Simulation summary

When RbKCo2Se4 (C2) is calculated with r2SCAN+rVV10, the volume is 27 Å³/atom.
Measurements on K2Mg(SO4)2·6H2O (P21/c) find a volume of 10.65 Å³/atom (diffraction). We ran r2SCAN on Tutton salt K2Mg(SO4)2·6H2O and found that its volume is 10 Å³/atom.
We ran r2SCAN on Fe21Ta2B6 (Fm-3m, no. 225) and found that its volume is 11 Å³/atom.
When In2Ag10Ca (Fmmm, no. 69) is calculated with r2SCAN, the volume is 20 Å³/atom.